DFT results

- Li₂AgAl [Fm-3m]: r2SCAN average volume per atom 15.2 Å3/atom; vs experiment: Li2AgAl (F-43m): volume = 16.00 Å³/atom (diffraction)
- CrNbSe₄ [Cmmm]: r2SCAN calculated bandgap energy 0.00 eV
- Sc4Ni7Si2 [Pbam]: PBE average volume per atom 14.0 Å3/atom
- CsCl-type MgAg, under 2 GPa: PBEsol average volume per atom 17.2 Å3/atom; vs experiment: MgAg (Pm-3m) at ambient pressure: volume = 17.64 Å³/atom (diffraction)
- Heusler MnNi₂Ge [Fm-3m]: PBEsol average volume per atom 11.7 Å3/atom
- LaY [R-3m]: PBEsol formation enthalpy 0.00 eV/atom
- TiTaNbN3 [C2]: PBE DOS within ~0.4 eV of EF 0.437 states/eV per atom
- CrVTe₄ [P-6m2]: r²SCAN+rVV10 (remark: doubtful) DOS within ~0.2 eV of EF 0.361 states/eV per atom, spin polarization P close to the Fermi level 62.83 %
- B2 CoSi: WC (remark: doubtful: it includes the strain energy of another functional's geometry) ΔE (vs. P213 phase) 211.1 meV atom⁻¹
- Ga₃AlP₃As [Cm], +3% (010) biaxial strain: PBEsol longest center-to-vertex distance in the Al coordination polyhedron 2.502 angstrom, strain along the (010) plane normal -1.472 %
- RuCo₃Si₈ [C2/m]: PET-OMat-S (machine-learned potential) Voigt–Reuss–Hill shear modulus 48.52 GPa, polycrystalline Young's modulus (Hill) 131.9 GPa, ν_VRH 0.359, longitudinal wave speed cL in a polycrystal 6.568 km s⁻¹, polycrystalline transverse sound velocity 3.077 km s⁻¹, Debye temperature from elastic constants 432.4 K
- AuGa₃ [Fm-3m]: PBE cell length a 6.682 angstrom, ρ_calc 9.041 g/cm^3, average nearest-neighbor distance ⟨dNN⟩ 2.893 angstrom